Computed values

1. ZrTiAu (space group I4mm): PET-OMat-S (machine-learned potential) volume 19.2 Å³/atom
2. Hf2AlN (space group C2/m): HISS volume 15.6 Å³/atom
3. Hf2N2S (space group P-3m1): HSE theoretical smallest direct gap 2.786 eV
4. CrB-type VB, uniaxially strained by -2.4% along [010]: r²SCAN lattice constant a 3.047 Å, lattice constant b 7.813 Å, lattice constant c 2.962 Å, density 5.817 g/cm³, mean distance to the nearest neighbour 2.003 Å, shortest distance from V to its first shell of neighbours 2.223 Å; vs experimental value: VB (Cmcm): a = 3.062, b = 8.05, c = 2.973 Å (295 K, diffraction, on the paper's own axes); unstrained VB (Cmcm): density 5.6 g/cm³
5. BaMgSiSn2 (space group I-4m2): HSE formation energy -0.26 eV/atom
6. CsF2 (space group I4/mmm): HSE volume 21.9 Å³/atom
7. ordered Ga0.4Al0.6As0.6Sb0.4 (space group Imm2): HSE theoretical band gap 1.39 eV
8. LaRuSn (space group P4/nmm): r²SCAN theoretical band gap 0.00 eV
9. Pt2HfGe2 (space group I4/mmm): HSE formation energy -0.54 eV/atom
10. Li3SbSe3S (space group Cm): evGW@r2SCAN theoretical smallest direct gap 3.833 eV
11. LiTl4Br3I2 (space group C2/m): r²SCAN volume 37.1 Å³/atom
12. ScTa2 (space group Fd-3m): r²SCAN density 10.96 g/cm³, mean distance to the nearest neighbour 2.954 Å, lattice constant a 7.900 Å, mean distance from the Sc site to its 16 nearest neighbours 3.311 Å
13. ScZrCoZn (space group P4mm): GGA-PBEsol volume 16.5 Å³/atom
14. Sr2SnI6 (space group C2/m), (001) plane strained biaxially by -1.5%: HSE06+D3(BJ) theoretical smallest direct gap 3.166 eV, energy relative to the unstrained cell 1.686 meV/atom, mean in-plane stress, positive in tension -0.439 GPa
15. KScS2 (space group P-3m1): GGA-PBEsol (remark: without LO-TO splitting) highest zone-center phonon frequency 339 cm-1
16. CdSnPAs (space group I2_12_12_1): HISS theoretical band gap 1.16 eV
17. TaPt2 (space group Immm), shear strain of +2.4% between the [100] and [010] directions: TM density of states within about 0.2 eV of the Fermi level 0.513 states/eV per atom, mean Fermi velocity 6.152 10⁵ m/s, energy relative to the unstrained cell 4.744 meV/atom, shear stress 4.066 GPa
18. Y4RuNi (space group I422): r²SCAN volume 24.1 Å³/atom
19. K2TaBiO6 (space group Fm-3m): MACE-MPA-0 (machine-learned potential) bulk modulus 121 GPa
20. ordered ZrMoAl0.75Ga0.25 (space group Amm2), +2.4% biaxial strain in (001), no Poisson relaxation: PET-OMat-S (machine-learned potential) (remark: without LO-TO splitting) highest zone-center phonon frequency 335 cm-1
21. Na2TiCl6 (space group P-3m1): GGA-PBEsol lowest optical phonon at the zone centre (negative if imaginary) -74.49 cm⁻¹, mean electronic relative permittivity 3.404, long-wavelength refractive index (mean over directions) 1.845
22. Rb2LiGaF6 (space group Fm-3m): GGA-PBEsol static dielectric constant 10.1
23. Al3NAs2 (space group P3m1): revTPSS theoretical band gap 0.00 eV
24. CaPdSn (space group P4/nmm): HSE volume 24.7 Å³/atom
25. Ti4TaCu3 (space group P4/mmm): BLYP (remark: doubtful: it includes the strain energy of another functional's geometry) formation energy -0.03 eV/atom
26. LaPtSn (space group P-6m2), (11-20) plane strained biaxially by -1.2%: HSEsol volume 23.9 Å³/atom; vs experimental value: unstrained LaPtSn (Pnma): volume 23.63 Å³/atom (diffraction)
27. CaMg2Cd2 (space group I4/mmm): r²SCAN volume 25.6 Å³/atom
28. 3C-SiC, (111) plane strained biaxially by +3%: r²SCAN lattice constant a 4.436 Å, density 3.052 g/cm³, mean distance to the nearest neighbour 1.890 Å, shortest distance from Si to its first shell of neighbours 1.890 Å, longest distance from Si to its first shell of neighbours 1.931 Å, strain normal to the (111) plane -0.520 %; vs experimental value: unstrained SiC (β (3C), F-43m): density 3.21 g/cm³ (293 K); unstrained SiC (β (cubic), F-43m): a = 4.36 Å
29. PbHOBr (space group P6_3mc): DFT-LDA formation energy -1.27 eV/atom
30. Sr3PbSe4 (space group P4/mmm): DFT-LDA theoretical band gap 1.07 eV
31. InGaTe5 (space group Cmc2_1): DFT-LDA (remark: doubtful: it includes the strain energy of another functional's geometry) formation energy -0.17 eV/atom
32. Lu2AsTe (space group R3m): PBEsol+SOC density of states within about 0.2 eV of the Fermi level 0.461 states/eV per atom, mean Fermi velocity 4.207 10⁵ m/s